Compound & Space group & experiment & Theory & Remark & Bulk modulus [GPa] \\
\hline
ordered Ga0.5Al0.5P0.5Sb0.5 & Pmm2 & - & PBE & - & 60 \\
rutile VO2 & P42/mnm & VO2 (monoclinic M1, P21/c): bulk modulus = 213 GPa (300 K, high-pressure powder XRD) & LDA & - & 278 \\
ordered AlAs0.5Sb0.5 & P3m1 & - & r2SCAN & - & 63 \\
TaWMo2P4 & Pmm2 & - & PET-OMat-S (machine-learned potential) & - & 211 \\
Pb3HfTi2O9 & Cmm2 & - & SevenNet-0 (machine-learned potential) & - & 73 \\
Y3Sc2InN6 & P3m1 & - & PET-OMat-S (machine-learned potential) & - & 164 \\
ordered Sn0.5Ge0.25Si0.25O2 & C2 & - & PBEsol & - & 8 \\
MnZn3 & Pm-3m & - & PBEsol & not the ground state & 103 \\
Zr4CrN5 & I4/m & - & SevenNet-l3i5 (machine-learned potential) & - & 212 \\
LuPdGa2 & Cmmm & - & PET-OMAD-S (machine-learned potential) & doubtful: it relaxed to a cell whose proportions differ from the given one's by over 8% & 94 \\
PdNi3Ge2Si2 & Pm & - & PET-OMat-S (machine-learned potential) & - & 140 \\
Cd2SbI & P4/mmm & - & PET-MAD-S 1.6 (machine-learned potential) & - & 39 \\